As measured, ZnTe (F-43m) has a volume of 28.22 Å³/atom (diffraction).
Q: What does GGA-PBEsol give for ZnTe (#181)?
A: The V/N is 25.1 Å^3/atom.

Q: What does r²SCAN give for RuPt₂NiAl₄ (#47)?
A: The V/N is 13.4 Å^3/atom.

Experiment gives SnO2 (P42/mnm) a volume of 11.97 Å³/atom (diffraction).
Q: What does SevenNet-l3i5 (machine-learned potential) give for SnO₂ (#154)?
A: The V/N is 18.0 Å^3/atom.

Task: estimate the GGA-PBE result for Sr₃SnHfTiO₉ (#38).
Answer: V/N 13.5 Å^3/atom

Q: What does DFT-LDA give for Sn₃SiGe₂C₂ (#156)?
A: The V/N is 19.4 Å^3/atom.

Q: What does r²SCAN give for Ge₂BiSbTe₅ (#8)?
A: The V/N is 32.8 Å^3/atom.

Task: estimate the GGA-PBE result for SnSi7 (Cmm2).
Answer: V/N 23.3 Å^3/atom

In the lab, SiO2 (P3221) shows a volume of 12.56 Å³/atom (298 K, diffraction).
Q: What does non-SCC DFTB (tight binding) give for SiO2 (I-4) (remark: doubtful)?
A: The V/N is 14.9 Å^3/atom.

Q: What does MACE-MPA-0 (machine-learned potential) give for Tl₂Ga₂STe₃ (#63)?
A: The V/N is 31.3 Å^3/atom.

As measured, SrBiO2Br (Cmcm) has a volume of 20.88 Å³/atom (diffraction).
Q: What does MACE-MPA-0 (machine-learned potential) give for SrBiO₂Br (#63)?
A: The V/N is 22.2 Å^3/atom.

Q: What does AM05 give for In₃GaTe₄ (#121)?
A: The V/N is 31.0 Å^3/atom.

Experiment gives IrSe2 (Pnma) a volume of 19.35 Å³/atom (diffraction).
Task: estimate the GGA-PBEsol result for IrSe₂ (#205).
Answer: V/N 18.1 Å^3/atom

As measured, KF (Fm-3m) has a volume of 19.11 Å³/atom (diffraction).
Q: What does GGA-PBEsol give for B1 KF?
A: The V/N is 18.7 Å^3/atom.

Task: estimate the GGA-PBEsol result for Ga₂BAsSb₂ (#44).
Answer: V/N 22.8 Å^3/atom

Q: What does PET-OMat-S (machine-learned potential) give for ThCoSn (#189)?
A: The V/N is 21.2 Å^3/atom.

Q: What does EAM (force field) give for Mg₃Ag₅ (#21) (remark: doubtful: it relaxed to a cell whose proportions differ from the given one's by over 8%)?
A: The V/N is 18.8 Å^3/atom.

Q: What does r²SCAN give for Si₂CGe (#156)?
A: The V/N is 15.3 Å^3/atom.

Q: What does GGA-PBE give for InGaAsSb (#160)?
A: The V/N is 30.1 Å^3/atom.

When TiSe2 (P-3m1) is measured, the volume is 21.80 Å³/atom (diffraction).
Q: What does DFT-LDA give for 1T-TiSe₂?
A: The V/N is 19.8 Å^3/atom.

Task: estimate the rev-vdW-DF2 result for MnTiS₂Br₂ (#25).
Answer: V/N 21.9 Å^3/atom

Task: estimate the GFN1-xTB (tight binding) result for Al₃InAs₄ (#215).
Answer: V/N 22.6 Å^3/atom

Task: estimate the GGA-PBEsol result for K₄Ta₃NbS₁₂ (#160).
Answer: V/N 22.7 Å^3/atom

Task: estimate the GGA-PBEsol result for GaAlNAs (#156).
Answer: V/N 16.1 Å^3/atom

Q: What does GGA-PBEsol give for Al₅GaN₄AsP (#143)?
A: The V/N is 13.7 Å^3/atom.

Experimentally, Cd (P63/mmc) has a volume of 21.59 Å³/atom (diffraction).
Q: What does PET-MAD-S 1.6 (machine-learned potential) give for hcp Cd (#194) (remark: doubtful: it relaxed to a cell whose proportions differ from the given one's by over 8%)?
A: The V/N is 22.3 Å^3/atom.

Task: estimate the PET-OMAD-S (machine-learned potential) result for Ga2AlPAs2 (P3m1).
Answer: V/N 21.9 Å^3/atom

Task: estimate the PET-OMAD-S (machine-learned potential) result for BiSeBr (#62).
Answer: V/N 30.0 Å^3/atom

As measured, CuGaS2 (I-42d) has a volume of 18.75 Å³/atom (diffraction).
Q: What does GGA-PBE give for chalcopyrite CuGaS₂ (#122)?
A: The V/N is 19.5 Å^3/atom.

In experiments on BeCo (Pm-3m), the volume is 8.85 Å³/atom (diffraction).
Task: estimate the GGA-PBEsol result for CsCl-type BeCo.
Answer: V/N 8.4 Å^3/atom

Q: What does r²SCAN+D3(BJ) give for Mg₂CaCl₆ (#12)?
A: The V/N is 23.7 Å^3/atom.

Task: estimate the DFT-LDA result for W3MoN4 (Pmn21).
Answer: V/N 9.9 Å^3/atom

Q: What does PBE+D3(BJ) give for Bi2SSeTe (R3m)?
A: The V/N is 28.6 Å^3/atom.